Simulation summary

compound; symmetry; system; lab value; method; remark; result
Al3As2Sb; P3m1; neutral Al vacancy (site 3 of 6), 48-atom cell; -; DFT-r2SCAN; doubtful: the moment doesn't fit the electron count, so bands are partly filled on this k-mesh; "net spin moment of the cell 0.778 μB; largest spin moment on one atom 0.071 μB"
trigonal Hf3SSe4Te; P3m1, #156; Br_{Te}, on 1 of 4 sublattice sites; -; PBE+D3(BJ); -; "lattice constant a 3.710 Å; lattice constant c 18.41 Å; mean distance from the doped site to its 3 nearest neighbours 2.765 Å; change in volume per atom -0.406 %"
monoclinic Ga2Al2AsSb3; Cm, #8; -; -; DFT-PBE; doubtful: it includes the strain energy of another functional's geometry; formation energy -0.2 eV per atom
PAsO4; Pnma; -; -; PBEsol+D3(BJ); -; hole mass (harmonic mean over directions) 3.290 m_e
C54 TiSi2; Fddd; -; -; DFT-PBE; -; density of states within about 0.2 eV of the Fermi level 0.375 states/eV per atom
rhombohedral MgHgSeTe(11-20) surface; R3m, #160; slab thickness = 6.7 Å; -; DFT-PBEsol; -; surface energy 0.3 J/m²
Co2Cu; P2/m; -; -; DFT-PBEsol; -; shortest distance between two atoms 2.434 Å
Sn2SeTe; R-3m; Bi substituting for Sn, 1 in 14; -; DFT-PBE; -; "calculated gap between filled and empty levels 0.000 eV; calculated widest gap near the Fermi level 0.279 eV"
hexagonal Ba3GaN3(0001) surface; P63/m, #176; slab thickness = 8.5 Å; -; PET-MAD-S 1.6 (machine-learned potential); -; surface energy 0.5 J/m²
MgZn5O6; R3; neutral Zn vacancy (site 2 of 3), 24-atom cell; -; PW91; -; "net spin moment of the cell 1.958 μB; largest spin moment on one atom 0.395 μB"
Al6PAs3Sb2; Pmm2; neutral Sb vacancy (site 1 of 2), 24-atom cell; -; DFT (LDA); doubtful: the moment doesn't fit the electron count, so bands are partly filled on this k-mesh; "net spin moment of the cell 0.826 μB; largest spin moment on one atom 0.038 μB"
tetragonal Ba3In2O6; I4/mmm, #139; -; a = 4.187, c = 21.704 Å (diffraction); DFT-PBEsol; -; "lattice constant a 4.188 Å; lattice constant c 21.42 Å; density 6.519 g/cm³; mean distance to the nearest neighbour 2.241 Å; shortest distance between two atoms 2.081 Å"